Calculated properties

SOGGA gives a neutral niobium-on-rhodium antisite in NbRhCo2 (space group P4/mmm) (32-atom cell, chemical potentials of the pure elements) (remark: doubtful: it includes the strain energy of another functional's geometry) a formation energy of 1.24 eV.
r²SCAN0 predicts that Sn substituting for P in CaAuP (space group P63/mmc) (1 in 8) has a computed gap between filled and empty levels of 0.000 eV.
PET-OMat-S (machine-learned potential) predicts that a neutral germanium-site vacancy (site 2 of 6) in Ge11Si (space group P1) (Ge-rich limit, 36-atom supercell) has a formation energy of 2.65 eV.
r²SCAN+SOC gives a neutral rhodium-site vacancy (site 2 of 2) in Ba5Rh2Au (space group Fmmm) (32-atom cell, chemical potentials of the pure elements) (remark: doubtful: it includes the strain energy of another functional's geometry) a formation energy of 0.65 eV.
r2SCAN predicts that MnO2 (space group Pnnm) has a density of states within about 0.4 eV of the Fermi level of 0.051 states/eV per atom and a largest spin moment on one atom of 2.677 μB. In the lab, MnO2 (P42/mnm) shows an ordered moment of 2.34 μB (for Mn).
HSE06 gives Al substituting for Si (next to 3 Co and 6 Zr) in ZrCoSi (space group P21/m) (1 in 12) (remark: doubtful: it includes the strain energy of another functional's geometry) a substitution energy of 1.45 eV.
LDA predicts that Sb substituting for Se (site 2 of 2) in Pb2SSe (space group Pmmm) (1 in 6) (remark: doubtful: it includes the strain energy of another functional's geometry) has a substitution energy of 1.78 eV.
r2SCAN predicts that IrPTe (space group P2_1/c) has a lattice constant a of 6.306 Å, a lattice constant b of 6.063 Å and a lattice constant c of 6.249 Å.